DFT results

Within HSE06, Ag$_2$TaAsO$_6$ (space group P-1, no. 2) is found to have a computed energy band gap of 3.23 eV. Within EAM (force field), MgAgAl4 (space group C2/m) (+0.8% biaxial strain in the (001) plane) is found to have an atomic volume of 17.5 Å³/atom. PtNiSi (space group P3m1, no. 156) (+3.6% uniaxial strain along [1-100]) was studied in PBEsol, where its EPC constant λ equals 0.284 and its mean free path of electrons at room temperature equals 9.702 nm. As measured, unstrained WP2 (Cmc21) has a highest zone-centre phonon of 550 cm⁻¹ (single crystal, Raman scattering). beta-tungsten diphosphide (-2% biaxial strain in the (100) plane) was studied in PBEsol (remark: without LO-TO splitting), where its top zone-centre optical mode equals 568 cm-1. Within PBEsol, Ge$_2$N$_2$O (space group Cmc2$_1$, no. 36) (+2% uniaxial strain along [010]) is found to have a computed E$_g$^dir of 2.837 eV. CaZnP (space group C2/m, no. 12) (+3% uniaxial strain along [010]) was studied in r2SCAN, where its E$_{strained}$ − E$_{unstrained}$ equals 4.334 meV per atom and its uniaxial stress (tension positive) equals 2.107 GPa. TaTi2C3 (space group P4/nmm) was studied in r2SCAN, where its atomic volume equals 10.5 Å³/atom. Within r2SCAN, Y$_2$Zr$_3$Zn$_2$ (space group R3m, no. 160) is found to have an atomic volume of 22.9 Å³/atom. Ni$_3$In$_2$Sn (space group P6/mmm, no. 191) was studied in r2SCAN, where its formation energy per atom equals -0.22 eV atom⁻¹. SrIr$_2$Ge$_2$ (space group I4/mmm, no. 139) was studied in r2SCAN, where its DOS within ~0.2 eV of E$_F$ equals 0.240 states/eV per atom, its directionally averaged bare plasma frequency equals 4.030 eV, its basal-plane Drude plasma energy ħω_p equals 3.435 eV, its c-axis Drude plasma frequency equals 5.012 eV, its orientationally averaged ρλ figure of merit equals 22.26 10⁻¹⁶ Ω m² and its resistivity–mean free path product in the basal plane equals 27.61 10⁻¹⁶ Ω m². W$_3$MoS$_8$ (space group Pmm2, no. 25) was studied in r2SCAN+D3(BJ), where its formation energy per atom equals -1.02 eV atom⁻¹. SnPtS2Se2 (space group Imm2) was studied in r2SCAN, where its formation energy per atom equals -0.47 eV atom⁻¹. Within MACE-MPA-0 (machine-learned potential), Mg$_3$InSc$_4$Ni$_2$ (space group Amm2, no. 38) (remark: doubtful: the cell and its end members may not have kept one structure) is found to have an alloy formation enthalpy from the I4/mmm parent compounds Mg$_2$Sc$_2$Ni and In$_2$Sc$_2$Ni of -35.99 meV per atom. AgSCO$_3$F$_3$ (space group R-3, no. 148) was studied in optPBE-vdW, where its formation energy per atom equals -1.29 eV atom⁻¹. Within MS-PBEl, Zr$_2$VFe$_3$ (space group R-3m, no. 166) (at 16 GPa) (remark: doubtful) is found to have an atomic volume of 13.3 Å³/atom. Ca$_2$AlTaO$_6$ (space group R-3, no. 148) was studied in PBEsol, where its cell length a equals 5.399 Å, its c lattice constant equals 13.13 Å, its mass density equals 5.771 g/cm^3 and its average nearest-neighbour interatomic distance equals 1.997 Å. K2AcAlSe4 (space group P2/m) was studied in PBEsol, where its bulk modulus B equals 37 GPa. SrPtO$_3$ (space group P6$_3$mc, no. 186) was studied in PET-MAD-S 1.6 (machine-learned potential), where its C$_{44}$ equals 5.40 GPa and its Hill-averaged Poisson ratio equals 0.349. Within PBEsol, magnesium orthovanadate (space group Cmce, no. 64) (+0.5% biaxial strain in the (100) plane) is found to have an E$_{strained}$ − E$_{unstrained}$ of 0.409 meV per atom and a mean biaxial stress (tension positive) of 1.178 GPa. Within HSE12s, MgAg$_2$Cu (space group I4/mmm, no. 139) is found to have an atomic volume of 16.6 Å³/atom. Within HSE06, BeZn$_2$ (space group I4/mmm, no. 139) is found to have an atomic volume of 12.7 Å³/atom. SrLaPSe (space group R3m, no. 160) (-0.8% biaxial strain in the (0001) plane) was studied in PET-MAD-S 1.6 (machine-learned potential), where its atomic volume equals 29.2 Å³/atom. MgTaN$_2$ (space group I4$_1$/amd, no. 141) was studied in SG4, where its formation energy per atom equals -1.17 eV atom⁻¹. Experimentally, KNbO3 (orthorhombic perovskite, Amm2) has a highest zone-centre phonon of 602 cm⁻¹ (ceramic, 300 K, Raman scattering). potassium niobium oxide (space group R-3, no. 148) was studied in r2SCAN (remark: without LO-TO splitting), where its top zone-centre optical mode equals 788 cm-1.